DFT results

r2SCAN gives a Pd1 Sn1 U1(10-10) slab (P6₃/mmc) (12.8 Å slab) a work function Φ of 4.67 eV.
optB88-vdW predicts that Mn3Pt (Pm-3m) has a density of states within about 0.4 eV of the Fermi energy of 1.353 states/eV per atom, a degree of spin polarisation around EF of 9.19 % and a highest spin magnetic moment among all atomic sites of 0.520 Bohr magnetons. When it is measured, the ordered moment is 3 μB (for Mn, give or take 0.3, at 77 K, by neutron diffraction, on a powder).
r2SCAN gives the point defect S_Se in chalcopyrite CuBSe₂ (I-42d) (1-in-16 replacement) a unit-cell parameter a of 5.271 angstrom, a length of lattice vector c of 9.622 angstrom, a mean dopant–neighbour distance over the 2 closest atoms of 1.960 angstrom and a change in cell volume per atom of -1.124 %.
rev-vdW-DF2 predicts that an O1 Po1 Sr2(001) slab (P4/nmm) (9.5 Å slab) has a conduction band minimum below the vacuum level of 2.51 eV.
AM05 predicts that the point defect Ga_Ir (site 1 of 2) in Ir1 Nb1 (Pmma) (1-in-12 replacement) (remark: doubtful: it includes the strain energy of another functional's geometry) has a substitution energy of 0.40 eV.
r2SCAN gives the point defect Al_Pt in In7 Pt3 (Im-3m) (1-in-12 replacement) (remark: doubtful) a substitution energy of 2.04 eV.
HSE06+D3(BJ) gives Cl substituting for Se (site 6 of 7) in Ti2Pt2SSe7 (P3m1) (1 in 21) (remark: doubtful: a missing or small moment may come from starting with too little spin, or none) a substitution energy of -0.51 eV.
LDA gives an Au1 P1 Sr1(11-20) slab (P-6m2) (4.3 Å slab) a conduction band minimum below the vacuum level of 2.46 eV.
r2SCAN+D3(BJ)+SOC predicts that a Ga1 La1 Rh1(100) slab (P4/nmm) (10.7 Å slab) has a density of states within about 0.2 eV of the Fermi energy of 0.787 states/eV per atom.
HSE06 predicts that P substituting for C in Ti2GaC MAX phase (P63/mmc) (1 in 8) has a density of states within about 0.4 eV of the Fermi energy of 0.288 states/eV per atom.
r2SCAN+rVV10 gives the neutral point defect Osᵢ in Ba1 Fe1 O6 Os1 (P312) (calculated in a cell of 27 atoms) (remark: doubtful) a density of states within about 0.4 eV of the Fermi energy of 0.223 states/eV per atom, a degree of spin polarisation around EF of 13.45 %, a net magnetic moment of the simulation cell (spin only) of 12 Bohr magnetons and a highest spin magnetic moment among all atomic sites of 3.751 Bohr magnetons.
PBEsol+U predicts that the point defect P_Ti in ilmenite NiTiO₃ (1-in-8 replacement) (remark: not the ground state) has a net magnetic moment of the simulation cell (spin only) of 15 Bohr magnetons and a highest spin magnetic moment among all atomic sites of 1.784 Bohr magnetons.
PBEsol predicts that Sb substituting for As (6-fold site) in SrCaZnAs2 (Cmc21) (1 in 12) has a calculated largest energy gap near the Fermi level of 0.580 eV and a calculated HOMO-LUMO energy gap ΔEHL of 0.580 eV.
rev-vdW-DF2 predicts that the neutral point defect Ti_Nb in Al3 Nb1 Ti2 (Cmmm) (vs. pure elements, 36 atoms/cell) (remark: doubtful: it includes the strain energy of another functional's geometry) has an energy of formation of -0.14 eV.
HSEsol predicts that a neutral C interstitial in Ti3AuH3 (Pm-3n) (28-atom cell) has a density of states within about 0.4 eV of the Fermi energy of 0.290 states/eV per atom.
r2SCAN predicts that a Cu1 Ni1 Y1(110) slab (Pmma) (9.4 Å slab) has a mean distance to the closest neighbouring atom of 2.467 angstrom, a separation of the film's two opposite outermost atomic planes of 8.006 angstrom and a shortest nearest-neighbor distance of 2.289 angstrom.
r2SCAN gives the (001) surface of LaRhSn2 (Cmcm) (4.6 Å film) a mean distance to the closest neighbouring atom of 2.770 angstrom, a separation of the film's two opposite outermost atomic planes of 3.216 angstrom and a shortest nearest-neighbor distance of 2.621 angstrom.
HSE06 predicts that Sb substituting for P in KAu2PSe4 (I222) (1 in 4) (remark: doubtful: it includes the strain energy of another functional's geometry) has a substitution energy of 0.08 eV.
PBEsol+DMFT gives H6 Lu1 Na1 Ru1 (F-43m) a largest long-lived d-shell local moment in the paramagnetic state of 0.018 Bohr magnetons and a highest instantaneous on-site magnetic moment of the d electrons of 1.258 Bohr magnetons.
HSE06 gives an Au2 Cu1 Ni3 Sn6(10-10) slab (P-3m1) (7.0 Å slab) a density of states within about 0.2 eV of the Fermi energy of 0.452 states/eV per atom.
r2SCAN+D3(BJ) gives the point defect Ru_Ta (site 2 of 2) in Bi4 O11 Ta2 (P-1) (1-in-4 replacement) a net magnetic moment of the simulation cell (spin only) of 3 Bohr magnetons and a highest spin magnetic moment among all atomic sites of 1.679 Bohr magnetons.
HSE06 gives a Cs1 I4(001) slab (P2₁/c) (5.1 Å slab) a calculated minimum vertical band gap of 2.897 eV.
PBEsol predicts that a Ca1 O2 Y2(100) slab (I4/mmm) (3.9 Å slab) has a work function Φ of 2.82 eV.
PBEsol gives the (100) surface of ScHfCu (P4/nmm) (7.8 Å film) a density of states within about 0.2 eV of the Fermi energy of 1.367 states/eV per atom.